DFT results

rhombohedral Sc₂SbS(11-20) slab (space group #160), film 7.4 angstroms in thickness
functional: HSEsol
remark: doubtful: it includes the strain energy of another functional's geometry
specific surface energy: 1.04 J/m²

orthorhombic Mo₄MnB₂Si (space group #69), Cr(Mo) defect, site fraction 1/16
functional: PBEsol
remark: not the ground state
a-axis lattice constant: 8.294 Å
b-axis lattice constant: 8.259 Å
lattice parameter c: 10.96 Å
average distance from the impurity site to the 3 nearest atoms: 2.194 Å
relative change in volume per atom: -1.012 %

triclinic ordered GaAlTe₀.₅Se₂.₅ (space group #1)
functional: r2SCAN
calculated electronic band gap: 1.38 eV

rhombohedral lanthanum cobaltite, Liᵢ[0] defect, cell size N_atoms = 40
functional: r2SCAN
total spin moment per cell: 11 μB
maximum site-projected spin moment: 2.789 μB

tetragonal strontium rhodium phosphide (SrRh₂P₂) (space group #139), As(P) defect, site fraction 1/10
functional: r2SCAN
energy of substitution: 0.36 eV

Mn5Si3-type Zr₅Si₃
functional: SCAN+rVV10
mean density of states in a window of roughly ±0.4 eV centred on EF: 0.487 states/eV per atom

orthorhombic rubidium pentafluoroantimonate(001) slab (space group #63), film 16.9 angstroms in thickness
functional: PBEsol
calculated minimum direct band gap: 4.410 eV

orthorhombic Pb₃SeTe₂(100) slab (space group #59), film 6.7 angstroms in thickness
functional: HSE06
remark: doubtful: the gap is so narrow that the bands may be crossed or inverted
calculated minimum direct band gap: 0.172 eV

CsLuTe2 (space group P63/mmc)
functional: PBEsol
formation enthalpy: -1.32 eV per atom

orthorhombic cesium palladium hydride (Cs₂PdH₂) (space group #58)
functional: mTASK
orientationally averaged effective hole mass (harmonic average): 2.626 m₀

NbO (space group Pm-3m)
functional: PBEsol
volume per atom: 12.3 Å³/atom
lab value: volume = 12.44 Å³/atom (diffraction)

monoclinic Ca₂ZnNAs(100) slab (space group #11), film 12.7 angstroms in thickness
functional: HSE06
calculated electronic band gap: 1.15 eV

rhombohedral Cd₇Se₂Te₅ (space group #160), Hᵢ[0] defect, cell size N_atoms = 42
functional: r²SCANh
remark: doubtful
total spin moment per cell: 0.500 μB
maximum site-projected spin moment: 0.046 μB

monoclinic lanthanum gallium antimonide (La₄GaSb) (space group #15), (100) slab, film 12.3 angstroms in thickness
functional: HISS
mean density of states in a window of roughly ±0.2 eV centred on EF: 0.861 states/eV per atom

monoclinic lanthanum cobalt germanide (La₃Co₂Ge₄) (space group #12), (010) slab, film 6.2 angstroms in thickness
functional: BEEF-vdW
work function φ: 3.50 eV

ScCuSe2 (space group C2/m), (100) surface, 12.5 Å film
functional: HSE12s
ionization energy: 5.42 eV

monoclinic Ca₂GaAl₂ intermetallic (space group #12), V(Al)[0] defect (4-fold site), 30-atom supercell, referenced to the pure elements
functional: SevenNet-0 (machine-learned potential)
defect formation energy: 0.79 eV

hexagonal TaNi₃ intermetallic (space group #194)
functional: PBEsol
mean density of states in a window of roughly ±0.4 eV centred on EF: 0.517 states/eV per atom

HfO2 (space group C2/m), (110) surface, 8.9 Å film
functional: WC
remark: doubtful: it includes the strain energy of another functional's geometry
specific surface energy: 0.90 J/m²

tetragonal ordered CdSn₀.₅Si₀.₅P₂(100) slab (space group #82), film 5.8 angstroms in thickness
functional: MS1
conduction band minimum below the vacuum level: 3.66 eV

cubic strontium magnesium nitride (Sr₃MgN) (space group #221), O(N) defect, site fraction 1/8
functional: HSE06
remark: doubtful
energy of substitution: -4.21 eV

CaMg5La4 (space group P4/mmm)
functional: r²SCAN+D3(BJ)
mean density of states in a window of roughly ±0.2 eV centred on EF: 0.918 states/eV per atom

wurtzite AlN (space group P63mc), Na substituting for Al, 1 in 24
functional: r²SCAN50
total spin moment per cell: 2 μB

Cu2MnSiSe4 (space group I-42m), B substituting for Si, 1 in 4
functional: r2SCAN
a-axis lattice constant: 5.589 Å
lattice parameter c: 10.80 Å
average distance from the impurity site to the 4 nearest atoms: 2.092 Å
relative change in volume per atom: -2.565 %